formula & symmetry & system & theory & remark & result & measured \\
\hline
NbMoN2 & P-3m1 & - & PBE & - & density of states within about 0.4 eV of the Fermi level 0.422 states/eV per atom & - \\
Ba1 O6 Sr1 Zr2 & Pmm2, No. 25 & under biaxial strain of -1.5% in the (001) plane & LAK & - & mean electron mass 0.76 m_e & - \\
Ba1 O6 Sr1 Ta2 & Imm2, No. 44 & in the BaSrRu$_2$O$_6$ lattice & PBEsol & - & mean distance to the nearest neighbour 2.134 Å; mean distance from the Ta site to its 6 nearest neighbours 1.973 Å & - \\
K6 Se4 Zn1 & P6$_3$mc, No. 186 & under biaxial strain of +0.75% in the (0001) plane & PET-OMat-S (machine-learned potential) & - & volume 34 Å³/atom & - \\
As1 Au1 P2 S7 & C2, No. 5 & - & PBEsol & - & volume 23 Å³/atom & - \\
Br5 Cs1 I1 Pd1 Rb1 & Imm2, No. 44 & - & r2SCAN & doubtful & mean electron mass 0.49 m_e & - \\
Sb$_2$Se$_3$ (antimony triselenide) & Pnma, No. 62 & - & PET-MAD-S 1.6+D3(BJ) (machine-learned potential) & - & volume 28 Å³/atom & volume 26.92 Å³/atom (diffraction) \\
Fe3 Mn2 Ni7 & Fmmm, No. 69 & under biaxial strain of +0.5% in the (001) plane & LDA & - & net moment 1.4 μB/atom & - \\